fcc iridium (Fm-3m, #225) | SCAN | bulk modulus K 406 GPa [observed: bulk modulus = 339 GPa (fcc, high-pressure powder XRD)]
Pb$_{5}$CdTe$_{6}$ (C2/m, #12) | GFN1-xTB (tight binding) | bulk modulus K 73 GPa
titania (TiO$_{2}$) (P3$_{2}$21, #154) | PET-MAD-S 1.6 (machine-learned potential) | bulk modulus K 75 GPa [observed: TiO2 (rutile, P42/mnm): bulk modulus = 216 GPa (298 K)]
K2PtCl6-type rubidium hexachlorozirconate | BLYP | bulk modulus K 11 GPa
Hg$_{3}$S$_{2}$Te (P3m1, #156), lattice fixed to that of Cd$_{3}$S$_{2}$Te | Stillinger-Weber (force field) | bulk modulus K 56 GPa
ScPt$_{3}$ (Pm-3m, #221), lattice fixed to that of GdPt$_{3}$ | MACE-MPA-0 (machine-learned potential) | bulk modulus K 122 GPa
Sr2TiSnO6 (P4/mmm) | MACE-MPA-0 (machine-learned potential) | bulk modulus K 155 GPa
In$_{4}$B$_{3}$P$_{7}$ (Cm, #8) | PET-OMat-S+D3(BJ) (machine-learned potential) | bulk modulus K 91 GPa
CdF2 (Fm-3m), on the lattice of HgF2 | PBE | bulk modulus K 60 GPa [observed: unstrained CdF2 (Fm-3m): bulk modulus = 106 GPa]
TiSiN$_{2}$O (Cc, #9) | SevenNet-0+D3(BJ) (machine-learned potential) | bulk modulus K 86 GPa
hexagonal indium(III) nitride | PBEsol | bulk modulus K 135 GPa [observed: bulk modulus = 125.5 GPa (powder, x-ray diffraction in a diamond-anvil cell)]
ordered Mg$_{0.5}$Cd$_{0.5}$Ag (Fm-3m, #225) | vdW-DF-C09 | bulk modulus K 86 GPa